Simulation summary

With r²SCAN, we obtain for intermetallic Mo16Ni31Ir (Fmm2, no. 42) a shear modulus of elasticity of 103 GPa and an elastic modulus (E) of 273 GPa.
Calculations on ordered Ba0.5Ca0.5TiO3 (Pmm2, no. 25) with r²SCAN yield a shear modulus of elasticity of 67 GPa and an elastic modulus (E) of 169 GPa.
Calculations on Ni4SiP (Pnma, no. 62) with r²SCAN yield an average volume per atom of 11.0 Å3/atom.
With r²SCAN+U, we obtain for a (0001) slab of MgFe2Ti2Sn(PO4)6 (R3, no. 146) a surface formation energy of 0.46 J/m².
Calculations on V4O7 (P-1) with HSE yield an average volume per atom of 10.1 Å3/atom. Experiment gives V4O7 (P-1) a volume of 10.04 Å³/atom (diffraction).
Calculations on the magnesium bromide MgBr2 (R-3m, no. 166) with HSE yield a calculated band gap E_g of 5.60 eV. In the lab, MgBr2 (P-3m1) shows a band gap of 8.2 eV.
With RPBE, we obtain for a (0001) slab of hafnium selenide Hf3Se2 (P63/mmc, no. 194) (slab: large) a RPBE adsorption energy of H of -1.00 eV.
With r²SCAN, we obtain for the yttrium copper tungsten oxide Y16CuW7O48 (P1, no. 1) a bulk elastic modulus of 146 GPa.
With r²SCAN, we obtain for the gallium chromium selenide GaCrSe3 (Pnma, no. 62) a bulk elastic modulus of 36 GPa.
Calculations on NaMgBO3 (C2/c, no. 15) with HSE yield a calculated band gap E_g of 5.70 eV.
Calculations on neutral Vac_Cu in intermetallic Y6Cu2Ag (P-62m, no. 189) with r²SCAN+rVV10 yield a vacancy-induced change in total magnetic moment of 0.00 μ_B.
With r²SCAN, we obtain for the lead zirconium oxide PbZrO4 (I41/a, no. 88) a depth of the hole polaron level of 1.08 eV and a STH binding energy of 0.294 eV.
Calculations on PbAc4Se3 (I4/mmm) with r²SCAN+rVV10 yield an average volume per atom of 33.7 Å3/atom.
With r²SCAN+rVV10, we obtain for intermetallic TaW7 (Im-3m, no. 229) a shear modulus of elasticity of 151 GPa and an elastic modulus (E) of 389 GPa.
With r²SCAN, we obtain for a (11-20) slab of intermetallic Y6MnBi2 (P-62m, no. 189) a surface formation energy of 0.94 J/m².
Calculations on a (10-12) slab of thorium germanide Th5Ge3 (P63/mcm, no. 193) with r²SCAN+rVV10 yield a surface formation energy of 1.40 J/m².